[HSE06 + spin-orbit coupling] Ga2TiO5 (C2/c), holes: 900 K Seebeck coefficient when doped to 1e+18 carriers per cubic centimeter = 833 μV/K, 900 K Seebeck coefficient when doped to 1e+19 carriers per cubic centimeter = 635 μV/K, 900 K Seebeck coefficient when doped to 1e+20 carriers per cubic centimeter = 437 μV/K, 900 K Seebeck coefficient when doped to 1e+21 carriers per cubic centimeter = 242 μV/K
[r2SCAN+rVV10 and r2SCAN] ZnAl2TeSe3 (P1, no. 1) (remark: signs depend on the cell's orientation): piezoelectric matrix element e21 (stress-charge form) = -0.01 C m⁻², piezoelectric matrix element e22 (stress-charge form) = -0.01 C m⁻², piezoelectric matrix element e23 (stress-charge form) = -0.01 C m⁻², piezoelectric matrix element e24 (stress-charge form) = 0.00 C m⁻², piezoelectric matrix element e25 (stress-charge form) = 0.09 C m⁻², piezoelectric matrix element e26 (stress-charge form) = 0.00 C m⁻²
[r2SCAN+U] MnUO4 (Imma, no. 74): V/N = 13 Å³ per atom [measured: volume = 13.06 Å³/atom (diffraction)]
[r2SCAN+U] SrVSiO5 (C2/c, no. 15) (remark: has imaginary modes; without LO-TO splitting): highest-frequency Γ mode without LO–TO splitting = 957 1/cm